When SrTiO3 (Pm-3m) is measured, the band gap is 3.2 eV (bulk). At the M06-SX level, tausonite (STO) shows a theoretical largest E_g near the Fermi energy of 3.871 eV and a theoretical energy gap between occupied and unoccupied states of 3.871 eV.
According to HISS, Zn25Fe2Se27 (space group No. 44) (near configuration) has a theoretical largest E_g near the Fermi energy of 2.798 eV, a theoretical energy gap between occupied and unoccupied states of 2.798 eV, a total spin moment per cell of 8 Bohr magnetons and a maximum spin magnetic moment on a single atom of 3.589 Bohr magnetons.
According to r²SCANh+SOC, In5GaSb6 (space group No. 25) has a theoretical largest E_g near the Fermi energy of 0.287 eV and a theoretical energy gap between occupied and unoccupied states of 0.287 eV.
At the r²SCAN+SOC level, Ga incorporated on the Zn sublattice (site 2 of 4) in BeZn7Te8 (space group No. 38) (1-in-14 replacement) shows a theoretical largest E_g near the Fermi energy of 0.705 eV and a theoretical energy gap between occupied and unoccupied states of 0.000 eV.
Experimentally, undoped TeO3 (VF3-type rhombohedral (phase I, beta-TeO3), R-3c) has a band gap of 3.25 eV (powder). At the r2SCAN level, Lu incorporated on the Te sublattice in TeO3 (tellurium trioxide) (space group No. 167) (25% Lu-doped) shows a theoretical largest E_g near the Fermi energy of 1.244 eV and a theoretical energy gap between occupied and unoccupied states of 0.000 eV.
According to HSE06, Ga incorporated on the B sublattice in LiBC4N4 (lithium tetracyanoborate) (space group No. 215) (1-in-4 replacement) has a theoretical largest E_g near the Fermi energy of 7.879 eV and a theoretical energy gap between occupied and unoccupied states of 7.879 eV.
When undoped ZnTiO3 (R-3) is measured, the band gap is 3.06 eV. At the HSE06 level, Ge substituting for O in ilmenite-type ZnTiO3 (space group R-3) (1 in 24) (remark: doubtful: the cells may differ in a second way, such as a distortion that only some of them made, so their differences needn't come from the stated change) shows a theoretical largest E_g near the Fermi energy of 2.362 eV and a theoretical energy gap between occupied and unoccupied states of 1.648 eV.
At the TASK level, an isolated sheet of ScOBr (scandium oxybromide) shows a theoretical largest E_g near the Fermi energy of 4.476 eV and a theoretical energy gap between occupied and unoccupied states of 4.476 eV.
When undoped Al2O3 (phase not stated) is measured, the band gap is 8.7 eV (approximate value). According to HSE06, Ce incorporated on the Al sublattice in Al2O3 (aluminum oxide) (space group No. 60) (1-in-16 replacement) has a theoretical largest E_g near the Fermi energy of 3.447 eV, a theoretical energy gap between occupied and unoccupied states of 3.064 eV, a total spin moment per cell of 1 Bohr magnetons and a maximum spin magnetic moment on a single atom of 0.900 Bohr magnetons.
According to r²SCAN+D3(BJ)-ATM, Pd incorporated on the Li sublattice (site 2 of 3) in Li5HF4 (space group No. 166) (1-in-20 replacement) has a theoretical largest E_g near the Fermi energy of 3.273 eV and a theoretical energy gap between occupied and unoccupied states of 0.000 eV.
At the RS-DDH level, a neutral Sn-on-Hf antisite in Mg2HfSnO6 (space group R3) (40-atom cell) shows a theoretical largest E_g near the Fermi energy of 6.067 eV and a theoretical energy gap between occupied and unoccupied states of 6.067 eV.
When undoped Ca3V2O8 (R3c) is measured, the optical gap is 3.55 eV (powder, UV-vis diffuse reflectance onset). According to r2SCAN, Pb incorporated on the Ca sublattice (site 2 of 2) in Ca3V2O8 (calcium orthovanadate) (space group No. 12) (1-in-12 replacement) has a theoretical largest E_g near the Fermi energy of 3.824 eV and a theoretical energy gap between occupied and unoccupied states of 3.824 eV.
At the r2SCAN level, RbYO2 (space group R-3m) shows a theoretical largest E_g near the Fermi energy of 4.159 eV and a theoretical energy gap between occupied and unoccupied states of 4.159 eV.
At the r2SCAN level, Pb substituting for In (site 2 of 2) in In3AlN4 (space group Pmm2) (1 in 12) shows a theoretical largest E_g near the Fermi energy of 0.684 eV and a theoretical energy gap between occupied and unoccupied states of 0.000 eV.
At the PBEsol level, Mg5Zn3Se8 (space group No. 35) shows a theoretical largest E_g near the Fermi energy of 1.935 eV and a theoretical energy gap between occupied and unoccupied states of 1.935 eV.
According to HISS, Se incorporated on the N sublattice (next to 1 C) in CoC4N6 (cobalt dicyanamide) (space group No. 58) (1-in-24 replacement) has a theoretical largest E_g near the Fermi energy of 2.521 eV, a theoretical energy gap between occupied and unoccupied states of 2.521 eV, a total spin moment per cell of 5 Bohr magnetons and a maximum spin magnetic moment on a single atom of 1.321 Bohr magnetons.
According to HSE06, P incorporated on the As sublattice in Ag2AlAsS4 (space group No. 1) (1-in-4 replacement) (remark: doubtful: the cells may differ in a second way, such as a distortion that only some of them made, so their differences needn't come from the stated change) has a theoretical largest E_g near the Fermi energy of 2.118 eV and a theoretical energy gap between occupied and unoccupied states of 2.118 eV.
According to B3LYP, neutral Cu on the Ag site in AgCuAsO4 (space group No. 82) (cell size N_atoms = 28) has a theoretical largest E_g near the Fermi energy of 1.018 eV, a theoretical energy gap between occupied and unoccupied states of 1.018 eV, a total spin moment per cell of 4 Bohr magnetons and a maximum spin magnetic moment on a single atom of 0.716 Bohr magnetons.
According to GW (G₀W₀@r²SCAN), CaCr2Se4 (space group No. 10) has a theoretical largest E_g near the Fermi energy of 1.658 eV and a theoretical energy gap between occupied and unoccupied states of 1.658 eV.
At the HSE06 level, a neutral vacant C site in CsRbC2 (space group No. 62) (cell size N_atoms = 32) shows a theoretical largest E_g near the Fermi energy of 1.554 eV, a theoretical energy gap between occupied and unoccupied states of 1.554 eV, a total spin moment per cell of 2 Bohr magnetons and a maximum spin magnetic moment on a single atom of 1.554 Bohr magnetons.
According to PBEsol, a neutral vacant Br site in Ba2AuO2Br (space group No. 166) (cell size N_atoms = 24) has a theoretical largest E_g near the Fermi energy of 1.723 eV and a theoretical energy gap between occupied and unoccupied states of 0.000 eV.
At the HSE06 level, a neutral vacant Se site (next to 5 Pb and 1 Sn) in Pb5Sn2Se7 (space group No. 2) (cell size N_atoms = 28) shows a theoretical largest E_g near the Fermi energy of 0.226 eV and a theoretical energy gap between occupied and unoccupied states of 0.226 eV.
According to r²SCANh, InTeI (space group No. 12) has a theoretical largest E_g near the Fermi energy of 1.942 eV and a theoretical energy gap between occupied and unoccupied states of 1.942 eV.
According to HSE06, neutral Al on the Ga site (site 1 of 2) in Ga2AlP3 (space group No. 9) (cell size N_atoms = 48) has a theoretical largest E_g near the Fermi energy of 2.280 eV and a theoretical energy gap between occupied and unoccupied states of 2.280 eV.